First-principles data

Calculations on platinum digermanide (PtGe<sub>2</sub>) (Pnnm, #58) with r2SCAN meta-GGA yield a longest Ge bond length in the first coordination shell of 2.542 Å.
With PET-OMat-S (machine-learned potential), we obtain for Hf2Ti3N5 (C2/m) (+2.25% uniaxial strain along [001]) a volume of 11 Å^3/atom.
Calculations on AlCu (P4/mmm, #123) (-1.5% uniaxial deformation along [110]) with r2SCAN meta-GGA (remark: doubtful: it relaxed to a cell whose proportions differ from the given one's by over 8%) yield a volume of 13 Å^3/atom. Measurements on unstrained AlCu (C2/m) find a volume of 14.03 Å³/atom (diffraction).
Calculations on Y<sub>2</sub>AlBN<sub>4</sub> (Cm, #8) (P = 10 GPa) with PBE0@PBE yield a calculated minimum direct band gap of 4.138 eV.
Calculations on Sr<sub>3</sub>WV<sub>2</sub>O<sub>9</sub> (P6<sub>3</sub>/mmc, #194) with PBE+U yield a cell length a of 5.676 Å and a unit-cell edge length c of 14.22 Å.
Calculations on MnCoPdNi (Pmm2, #25) (+2% (010) biaxial strain) with WC yield a density of states within about 0.2 eV of the Fermi energy of 0.855 states/eV per atom, an average electron speed at the Fermi level of 2.585 10⁵ m/s, a spin polarisation near the Fermi level of -46.46 % and a largest on-site spin moment of 3.300 μB.
With GGA-PBE, we obtain for tantalum nitride (TaN) (P6<sub>3</sub>/mmc, #194) (using the MoN cell parameters) a calculated band gap of 0.0 eV. Measurements on unstrained TaN (ε, hexagonal B35) find a band gap of 0 eV (a metal, no gap).
Calculations on Cd<sub>3</sub>Zn<sub>2</sub>S<sub>3</sub>Se<sub>2</sub> (Cm, #8) with GGA-PBEsol yield a formation energy of -0.6 eV atom⁻¹.